DFT results

## Sc2(SO4)3 (space group R-3)
r2SCAN results
V/N: 14.7 Å³/atom
lab value: Sc2(SO4)3 (R-3c): volume = 14.46 Å³/atom (diffraction)

## Sr7Au5 (space group C2/m)
r2SCAN results
V/N: 35.0 Å³/atom

## LuRuH3 (space group Cmcm)
r2SCAN results
V/N: 9.5 Å³/atom

## La5SnTe4 (space group I4/m)
r2SCAN+rVV10 results
V/N: 34.3 Å³/atom

## InSnSb (space group P3m1)
r2SCAN+rVV10 results
V/N: 28.9 Å³/atom

## cubic Mg4Nb6O19 (space group I23)
r2SCAN+rVV10 results
V/N: 11.7 Å³/atom

## monoclinic BaBi2O4 (space group C2/m)
HSE06 results
V/N: 22.6 Å³/atom

## Ca5Pd6Ge6 (space group Im-3m)
r2SCAN results
V/N: 19.9 Å³/atom
lab value: volume = 19.88 Å³/atom (293 K, diffraction)

## tetragonal Co4Ru3 (space group I4/mmm)
r2SCAN results
V/N: 12.2 Å³/atom

## rhombohedral Mg3MoO6 (space group R3)
r2SCAN results
V/N: 10.4 Å³/atom

## tetragonal Ti2V2Ni (space group I4/mmm)
r2SCAN results
V/N: 13.9 Å³/atom

## hexagonal Hf2GaC (space group P6_3/mmc)
r2SCAN+rVV10 results
V/N: 16.1 Å³/atom

## cubic SrTl7 (space group Fm-3m)
r2SCAN results
V/N: 30.2 Å³/atom

## cubic Rh4Zn3As (space group Im-3m)
r2SCAN results
V/N: 13.4 Å³/atom

## rhombohedral Th2C (space group R-3m)
vdW-DF-cx results
V/N: 23.7 Å³/atom

## BaIn2Ge2 (space group P-3m1)
r2SCAN results
V/N: 28.5 Å³/atom